Calculated properties

1. ordered Ba0.5Ca0.5N2 (C2, #5): r2SCAN density of electronic states g(E) within roughly 0.4 eV on either side of the Fermi level 0.473 states/eV per atom
2. ordered La3PSe1.5S0.5 (C2, #5): r2SCAN+D4 density of electronic states g(E) within roughly 0.4 eV on either side of the Fermi level 0.456 states/eV per atom, formation energy referenced to the Immm phases of La3PSe2 and La3PS2 2.890 meV/atom
3. Nb4CuAgAl6 (C2/m): SOGGA density of electronic states g(E) within roughly 0.4 eV on either side of the Fermi level 0.454 states/eV per atom
4. Ni6In5Sn (R32), +1.5% shear strain between [0001] and [1-100]: HSE06 density of electronic states g(E) within roughly 0.4 eV on either side of the Fermi level 0.349 states/eV per atom, E_strain 0.591 meV/atom, tangential stress 0.750 GPa
5. Zr2CO (P4mm, #99): HSE06 density of electronic states g(E) within roughly 0.4 eV on either side of the Fermi level 0.261 states/eV per atom
6. Cu2SiO4 (I-42d): WC density of electronic states g(E) within roughly 0.4 eV on either side of the Fermi level 0.854 states/eV per atom, spin polarization near E_F -20.93 %, maximum local spin moment 0.303 Bohr magnetons
7. NbV5N3 (Cm, #8): r2SCAN+rVV10 density of electronic states g(E) within roughly 0.4 eV on either side of the Fermi level 0.568 states/eV per atom
8. AlB2-type magnesium diboride (P6/mmm, #191): PBEsol density of electronic states g(E) within roughly 0.4 eV on either side of the Fermi level 0.228 states/eV per atom, free-carrier plasma energy averaged over all directions 7.154 eV, unscreened plasma energy in the basal plane 7.269 eV, bare c-axis plasma frequency ω_p,c 6.919 eV, (ρλ)_avg over directions 8.892 10⁻¹⁶ Ω m², basal-plane resistivity scaling figure of merit (ρ_0λ) 8.306 10⁻¹⁶ Ω m²; vs observed: plasma energy = 6.3 eV (roughly, along c, from the spectral weight below 1.7 eV, at room temperature, by ellipsometry and reflectivity, on a single crystal), plasma energy = 6.3 eV (in the basal plane, 295 K, ellipsometry and reflectivity)
9. Zr4TiHfN6 (P3m1, #156): PBEsol density of electronic states g(E) within roughly 0.4 eV on either side of the Fermi level 0.323 states/eV per atom, VRH shear modulus G 164.1 GPa, modulus of elasticity (Hill average) 410.1 GPa, elastic modulus C11 478.8 GPa, elastic modulus C12 151.9 GPa, elastic modulus C13 185.3 GPa
10. HfPdCuIn (Imm2): PBEsol density of electronic states g(E) within roughly 0.4 eV on either side of the Fermi level 0.399 states/eV per atom
11. In2AlGaN3As (Pm): r2SCAN density of electronic states g(E) within roughly 0.4 eV on either side of the Fermi level 0.102 states/eV per atom, highest zone-center phonon frequency of the computed cell 637.2 1/cm, formation energy referenced to the Pm phases of In2Al2N3As and In2Ga2N3As -3.721 meV/atom
12. LaLuSbBi (Cm, #8): optB88-vdW density of electronic states g(E) within roughly 0.4 eV on either side of the Fermi level 0.176 states/eV per atom
13. Zr5MoC2N4 (P-6m2, #187): r2SCAN density of electronic states g(E) within roughly 0.4 eV on either side of the Fermi level 0.336 states/eV per atom
14. RuCo2NiSi8 (P4/mmm), +1% biaxial strain in the (001) plane: HSE06 (remark: doubtful) density of electronic states g(E) within roughly 0.4 eV on either side of the Fermi level 0.264 states/eV per atom
15. ZrVGe (P4/nmm, #129): MS2 density of electronic states g(E) within roughly 0.4 eV on either side of the Fermi level 0.499 states/eV per atom
16. YMgB4 (P6/mmm, #191), superlattice with 1/1 periodicity: HSE06 density of electronic states g(E) within roughly 0.4 eV on either side of the Fermi level 0.209 states/eV per atom, VRH shear modulus G 113.3 GPa, modulus of elasticity (Hill average) 273.3 GPa, elastic modulus C11 381.1 GPa, elastic modulus C12 67.84 GPa, elastic modulus C13 47.80 GPa
17. ZrNb2WS8 (P3m1, #156): optPBE-vdW density of electronic states g(E) within roughly 0.4 eV on either side of the Fermi level 0.463 states/eV per atom
18. ZrW2N3 (R32, #155): HSE06 density of electronic states g(E) within roughly 0.4 eV on either side of the Fermi level 0.311 states/eV per atom
19. ordered NbSi0.75Ge0.25Te (I-42m, #121): MVS density of electronic states g(E) within roughly 0.4 eV on either side of the Fermi level 0.430 states/eV per atom
20. YZrP2 (C2/m, #12): vdW-DF-cx density of electronic states g(E) within roughly 0.4 eV on either side of the Fermi level 0.380 states/eV per atom
21. Pd3CuAu2In6 (R-3, #148): OFR2 density of electronic states g(E) within roughly 0.4 eV on either side of the Fermi level 0.409 states/eV per atom
22. Ni3Ag2AuIn6 (R-3): PBEsol density of electronic states g(E) within roughly 0.4 eV on either side of the Fermi level 0.471 states/eV per atom, VRH shear modulus G 25.85 GPa, modulus of elasticity (Hill average) 70.92 GPa, highest zone-center phonon frequency of the computed cell 228.8 1/cm, formation energy referenced to the P-3m1 phases of NiAuIn2 and NiAgIn2 0.817 meV/atom, Poisson's ratio ν_H in the Hill approximation 0.372
23. ordered Ba0.5Sr1.5Pd2Ag (C2, #5): r2SCAN density of electronic states g(E) within roughly 0.4 eV on either side of the Fermi level 0.353 states/eV per atom, highest zone-center phonon frequency of the computed cell 152.8 1/cm, formation energy referenced to the Immm phases of Sr2Pd2Ag and Ba2Pd2Ag 3.461 meV/atom
24. Y3Ru2Ag (P4/mmm, #123): WC density of electronic states g(E) within roughly 0.4 eV on either side of the Fermi level 0.539 states/eV per atom